DFT results

LiAgHgI4 in #82 was studied in r2SCAN+rVV10, where its volume equals 35.9 Å³ per atom.

Within DFT-r2SCAN, Na10CaSi12 in #217 is found to have a volume of 22.7 Å³ per atom.

Within DFT-r2SCAN, NaOsF6 in Fm-3m is found to have a volume of 17.9 Å³ per atom.

NiCu4Zn5 in #123 was studied in DFT-r2SCAN, where its volume equals 12.3 Å³ per atom.

Within r2SCAN+rVV10, RbLaCdSe3 in #63 is found to have a volume of 31.6 Å³ per atom.

Within DFT-r2SCAN, Pd3AuP8 in #148 is found to have a volume of 16.2 Å³ per atom.

C16H4N2S2F6 in P-1 was studied in r2SCAN+rVV10, where its volume equals 11.5 Å³ per atom. As measured, it has a volume of 11.86 Å³/atom (93 K, diffraction).

Within DFT-r2SCAN, Ni5Cu in #187 is found to have a volume of 10.7 Å³ per atom.

Within DFT-r2SCAN, Sc3Ag4Sn4 in Immm is found to have a volume of 21.7 Å³ per atom.

Within DFT-r2SCAN, Sr2Ni7 in #166 is found to have a volume of 15.0 Å³ per atom.

Tl2UZrO6 in Fm-3m was studied in DFT-r2SCAN, where its volume equals 15.1 Å³ per atom.

TeBr4 (tellurium(IV) bromide) in #15 was studied in r2SCAN+rVV10, where its volume equals 33.4 Å³ per atom.

Within DFT-r2SCAN, Pt8In2P in P4/mmm is found to have a volume of 15.9 Å³ per atom.

TaW3 in #65 was studied in DFT-r2SCAN, where its volume equals 16.3 Å³ per atom.

Ca3Si2 in P4/mbm was studied in DFT-r2SCAN, where its volume equals 26.3 Å³ per atom.

K3HgF7 in Cm was studied in DFT-r2SCAN, where its volume equals 17.4 Å³ per atom.

Within DFT-r2SCAN, Ba2Ca in #62 is found to have a volume of 57.4 Å³ per atom.

Within DFT-r2SCAN, PdPtZn6 in #123 is found to have a volume of 13.9 Å³ per atom.

LaAgGa in #187 was studied in DFT-r2SCAN, where its volume equals 24.0 Å³ per atom.

Within r2SCAN+rVV10, C14H6N2O4 in #2 is found to have a volume of 9.6 Å³ per atom.

C6H14Ge3N2O6 in #18 was studied in r2SCAN+rVV10, where its volume equals 9.2 Å³ per atom. In the lab, C6H14Ge3N2O6 (P21212) shows a volume of 9.65 Å³/atom (295 K, diffraction).

Ba8AsN2 in #12 was studied in r2SCAN+rVV10, where its volume equals 53.1 Å³ per atom.

ZrTiSb in #139 was studied in DFT-r2SCAN, where its volume equals 20.7 Å³ per atom.

Within r2SCAN+U+rVV10, Tl2CrSnBr6 in #2 is found to have a volume of 31.8 Å³ per atom.